DFT results

Task: estimate the PET-OMat-S+D3(BJ) (machine-learned potential) result for NaHg2AlS4 (#121).
Answer: elastic constant C44 20.31 GPa, Poisson's ratio (Hill average) 0.379, longitudinal speed of sound in a polycrystal 3.579 km/s, transverse speed of sound in a polycrystal 1.579 km/s and elastic Debye temperature 184.3 K

Task: estimate the r2SCAN result for AgLaSn (#129).
Answer: density 7.405 g/cm³, mean distance to the nearest neighbour 3.045 Å, lattice constant a 4.714 Å, lattice constant c 7.376 Å and mean distance from the Ag site to its 12 nearest neighbours 3.175 Å

Task: estimate the r2SCAN result for vanadium disilicide (#180) (constrained to the HfSi2 lattice).
Answer: lowest optical phonon at the zone centre (negative if imaginary) 138.6 cm⁻¹

Q: What does r2SCAN give for CuSc3P2Te2 (#115)?
A: The energy of formation is -0.97 eV/atom.

Task: estimate the PBEsol result for Ta6MoW3 (#38).
Answer: volume 16.7 Å³/atom

Task: estimate the rVV10 result for LaY3TeSe3At4 (Cm) (remark: doubtful: it relaxed to a cell whose proportions differ from the given one's by over 8%).
Answer: bulk modulus 25 GPa

Task: estimate the r2SCAN+rVV10 result for NiAgBi4 (P4/mmm).
Answer: density of states within about 0.2 eV of the Fermi level 0.378 states/eV per atom

Task: estimate the PBEsol result for Li2Ga (#63).
Answer: energy of formation -0.31 eV/atom
Experimentally, Li2Ga (Cmcm) has a formation enthalpy of -73.8 kJ/mol (by direct reaction calorimetry).

Task: estimate the PET-OMat-S (machine-learned potential) result for AgIr2CuAl4 (#99).
Answer: energy of formation -0.52 eV/atom

Q: What does PBEsol give for AlIn3Se4 (#221)?
A: The energy of formation is -0.40 eV/atom.

Task: estimate the rev-vdW-DF2 result for Co2GaGe (#225) (+1.5% (001) biaxial strain).
Answer: net moment 0.31 μB/atom

Q: What does MACE-MPA-0 (machine-learned potential) give for BaZnLa2O5 (#71)?
A: The volume is 16.0 Å³/atom.
Measurements on BaZnLa2O5 (I4/mcm) find a volume of 15.38 Å³/atom (diffraction).

Q: What does PBEsol give for EuNiGe3 (#107)?
A: The energy of formation is -0.62 eV/atom.

Q: What does LDA give for VIr3 (#194)?
A: The volume is 13.5 Å³/atom.
Experimentally, VIr3 (Pm-3m) has a volume of 13.85 Å³/atom (diffraction).

Task: estimate the PBEsol result for Co6Zn3Si2Ge (#65) (remark: without LO-TO splitting).
Answer: top optical phonon 382 cm-1

Task: estimate the PBEsol result for BaCaGa4O8 (Imm2) (at 15 GPa).
Answer: static permittivity 9.8

Q: What does LDA give for SnPbSeTe (#31)?
A: The energy of formation is -0.35 eV/atom.

Q: What does PBEsol give for delta′-niobium nitride (#194) (under uniaxial strain of -0.8% in the [0001] direction)?
A: The resistivity times mean free path, ρλ (in the basal plane) is 22.83 10⁻¹⁶ Ω m², the resistivity times mean free path, ρλ (along c) is 15.42 10⁻¹⁶ Ω m², the energy relative to the unstrained cell is 1.203 meV/atom and the uniaxial stress, positive in tension is -4.648 GPa.

Task: estimate the MS0 result for Sc3ZrSb2 (#115).
Answer: density of states within about 0.2 eV of the Fermi level 0.755 states/eV per atom

Task: estimate the PBEsol result for gallium arsenate (#20).
Answer: volume 15.0 Å³/atom
As measured, GaAsO4 (P3121) has a volume of 13.61 Å³/atom (173 K, diffraction).

Q: What does BLYP give for TiGeO4 (#65) (under uniaxial strain of -0.75% in the [001] direction)?
A: The volume is 10.7 Å³/atom.

Task: estimate the vdW-DF3-opt1 result for Sn5GeSi3C3 (#8) (-1% (010) biaxial strain).
Answer: density of states within about 0.4 eV of the Fermi level 0.114 states/eV per atom

Task: estimate the PBEsol result for HgPb3S2Te2 (Cm).
Answer: volume 32.4 Å³/atom

Task: estimate the PBEsol result for BeTi (Pm-3m).
Answer: shear modulus (Hill average) 77.70 GPa, Young's modulus (Hill average) 194.6 GPa, elastic constant C11 185.1 GPa, elastic constant C12 103.5 GPa, elastic constant C44 119.4 GPa and Poisson's ratio (Hill average) 0.252

Task: estimate the r2SCAN result for CsKBi2O4 (#5).
Answer: density 6.069 g/cm³, mean distance to the nearest neighbour 2.273 Å, lattice constant a 8.118 Å, lattice constant b 8.914 Å, lattice constant c 5.964 Å and β of the conventional cell 124.0 °

Task: estimate the r2SCAN result for KSc2NbO6 (#146) (constrained to the KLu2NbO6 lattice).
Answer: mean distance to the nearest neighbour 2.069 Å and mean distance from the Sc site to its 6 nearest neighbours 2.215 Å

Task: estimate the HSE06 result for VMn2 (#139) (remark: without LO-TO splitting).
Answer: top optical phonon 388 cm-1

Task: estimate the r2SCAN result for Ca2Pd3In (R-3m).
Answer: volume 20.3 Å³/atom

Task: estimate the SevenNet-l3i5 (machine-learned potential) result for Ni5AlAs (P4/mmm).
Answer: shear modulus (Hill average) 55.79 GPa, Young's modulus (Hill average) 151.8 GPa, elastic constant C11 236.0 GPa, elastic constant C12 146.1 GPa, elastic constant C13 163.5 GPa and elastic constant C33 214.1 GPa

Task: estimate the vdW-DF3-opt2 result for TaVPd2Al2 (#115).
Answer: elastic constant C44 66.50 GPa, Poisson's ratio (Hill average) 0.333, longitudinal speed of sound in a polycrystal 5.317 km/s, transverse speed of sound in a polycrystal 2.662 km/s and elastic Debye temperature 343.4 K

Q: What does r2SCAN give for BaAlSn (#187)?
A: The density of states within about 0.2 eV of the Fermi level is 0.460 states/eV per atom and the mean Fermi velocity is 5.249 10⁵ m/s.

Q: What does PBEsol give for Cs2PoI6 (#87) (+1.5% (001) biaxial strain)?
A: The mean electronic relative permittivity is 5.423, the long-wavelength refractive index (mean over directions) is 2.329 and the birefringence (extraordinary less ordinary index) is 0.015.